Task: estimate the DFT (r2SCAN) result for BiCuGeTe [R3m, no. 160] (remark: without LO-TO splitting).
Answer: highest zone-center phonon frequency 224 cm⁻¹

Q: What does vdW-DF3-opt1 give for BiSb3Se4Te2 [Pm] (remark: doubtful: the gap is so narrow that the bands may be inverted)?
A: The hole mass (harmonic mean over directions) is 0.114 m_e.

Q: What does DFT (r2SCAN) give for BGaLi<sub>2</sub>Se<sub>4</sub> [I-4, no. 82] (on the lattice of Li2GaBS4)?
A: The static dielectric constant is 7.5.

Task: estimate the PET-MAD-S 1.6 (machine-learned potential) result for As<sub>2</sub>Ga<sub>6</sub>P<sub>3</sub>Sb [P3m1, no. 156].
Answer: volume 22.4 Å³ per atom

Task: estimate the HISS result for AlIrMnTa [F-43m, no. 216].
Answer: volume 13.9 Å³ per atom

Q: What does PET-MAD-S 1.6 (machine-learned potential) give for wurtzite SeZn (+2% uniaxial strain along [1-100])?
A: The energy relative to the unstrained cell is 2.195 meV/atom and the uniaxial stress, positive in tension is 1.557 GPa.

Q: What does rVV10 give for ZrTeS4 [C2/m]?
A: The mean electron effective mass is 0.21 electron masses.

Task: estimate the CHGNet 0.3.0 (machine-learned potential) result for FeNi<sub>2</sub>Te<sub>4</sub> [C2/m, no. 12] (+1% biaxial strain in the (001) plane).
Answer: energy relative to the unstrained cell 0.887 meV/atom and mean in-plane stress, positive in tension 0.694 GPa

Task: estimate the DFT-PBEsol result for GePt<sub>8</sub>Sn [C2/m, no. 12].
Answer: formation energy -0.17 eV per atom

Q: What does DFT (r2SCAN) give for PtSiZn<sub>2</sub> [P6<sub>3</sub>/mmc, no. 194] (on the lattice of PtZn2Al)?
A: The mean distance to the nearest neighbour is 2.536 Å and the mean distance from the Si site to its 3 nearest neighbours is 2.435 Å.

Q: What does B3PW91 give for Ba2LaRuO6 [P-1] (remark: not the ground state)?
A: The net magnetic moment is 0.30 μB per atom.

Task: estimate the hybrid DFT (HSE06) result for BSb<sub>2</sub>Ti<sub>6</sub> [P-62m, no. 189].
Answer: formation energy -0.64 eV per atom

Q: What does DFT (r2SCAN) give for LuScAs2O8 [I-4m2]?
A: The lowest optical phonon at the zone centre (negative if imaginary) is 91.58 cm⁻¹, the mean electronic relative permittivity is 3.643, the long-wavelength refractive index (mean over directions) is 1.909 and the birefringence (extraordinary less ordinary index) is 0.137.

Q: What does r²SCAN-L give for H<sub>3</sub>LiOS [C2/m, no. 12] (remark: doubtful)?
A: The hole mass (harmonic mean over directions) is 1.849 m_e.

Q: What does DFT-PBEsol give for Cr<sub>2</sub>MoN<sub>4</sub>V [P3m1, no. 156] (+0.8% biaxial strain in the (0001) plane) (remark: without LO-TO splitting)?
A: The highest zone-center phonon frequency is 633 cm⁻¹.

Q: What does OFR2 give for Al<sub>2</sub>B [P-3m1, no. 164]?
A: The density of states within about 0.2 eV of the Fermi level is 0.271 states/eV per atom.

Q: What does rSCAN give for O<sub>8</sub>WZr<sub>3</sub> [P1, no. 1] (remark: doubtful: it includes the strain energy of another functional's geometry)?
A: The energy of mixing from ZrO2 and WO2 in the P21/c structure is 77.67 meV/atom.

Q: What does DFT (r2SCAN) give for Cs<sub>2</sub>HfNa<sub>2</sub>SSe<sub>3</sub> [P1, no. 1]?
A: The density is 3.714 g/cm³, the mean distance to the nearest neighbour is 2.802 Å, the lattice constant a is 6.881 Å, the lattice constant b is 6.882 Å, the lattice constant c is 7.894 Å and the mean distance from the Na site to its 4 nearest neighbours is 2.866 Å.

Task: estimate the OFR2 result for Pt3CuAl2 [P3m1].
Answer: formation energy -0.32 eV per atom

Q: What does SevenNet-l3i5 (machine-learned potential) give for Ti4Cu [I4/mmm]?
A: The lowest optical phonon at the zone centre (negative if imaginary) is 88.79 cm⁻¹.

Task: estimate the HISS result for Al<sub>7</sub>Ru [P-1, no. 2].
Answer: calculated band gap 0.00 eV

Task: estimate the r²SCAN+SOC result for AuCu<sub>3</sub>Zn<sub>4</sub> [P4/mmm, no. 123].
Answer: formation energy -0.13 eV per atom

Task: estimate the DFT-PBEsol result for NaCdCl3 [Pm-3m].
Answer: lowest optical phonon at the zone centre (negative if imaginary) -92.44 cm⁻¹

Q: What does vdW-DF3-opt1 give for Cu<sub>3</sub>Hg<sub>2</sub>S<sub>5</sub> [R3m, no. 160]?
A: The formation energy is -0.20 eV per atom.

Q: What does vdW-DF3-opt1 give for Ti4Si3Ge [Cmmm]?
A: The density of states within about 0.2 eV of the Fermi level is 0.571 states/eV per atom.

Q: What does r²SCAN+D3(BJ) give for KMg<sub>2</sub>NaP<sub>2</sub> [P4mm, no. 99]?
A: The static dielectric constant is 12.7.

Q: What does SG4 give for AlAsGa<sub>2</sub>P<sub>2</sub> [P-3m1, no. 164]?
A: The formation energy is -0.16 eV per atom.

Q: What does PET-MAD-S 1.6 (machine-learned potential) give for Al<sub>3</sub>AsGa<sub>3</sub>Sb<sub>5</sub> [P3m1, no. 156]?
A: The elastic constant C44 is 25.56 GPa, the Poisson's ratio (Hill average) is 0.258, the Vickers hardness (empirical estimate) is 4.670 GPa, the longitudinal speed of sound in a polycrystal is 4.446 km/s, the transverse speed of sound in a polycrystal is 2.539 km/s and the elastic Debye temperature is 276.3 K.

Q: What does DFT-PBEsol give for HfO<sub>4</sub>Sn [Cmmm, no. 65] (-3% biaxial strain in the (001) plane)?
A: The energy relative to the unstrained cell is 25.75 meV/atom and the mean in-plane stress, positive in tension is -11.16 GPa.

Task: estimate the MEAM (force field) result for L12 FePt<sub>3</sub> (+3% uniaxial strain along [110], other dimensions held) (remark: not the ground state).
Answer: lowest optical phonon at the zone centre (negative if imaginary) 107.7 cm⁻¹

Q: What does MACE-MPA-0 (machine-learned potential) give for InP<sub>2</sub>Rb<sub>3</sub> [Ibam, no. 72]?
A: The formation energy is -0.35 eV per atom.

Task: estimate the GW (G0W0@PBEsol) result for B1 BrNa (at 6 GPa).
Answer: calculated smallest direct gap 7.305 eV
In experiments on BrNa (Fm-3m) at ambient pressure, the band gap is 7.1 eV.